According to Tersoff (force field), 19H-SiC in P3m1 (+3% biaxial strain in the (0001) plane) has a V/N of 10.9 Å³ per atom. Experimentally, unstrained SiC (P3m1) has a volume of 10.34 Å³/atom (diffraction).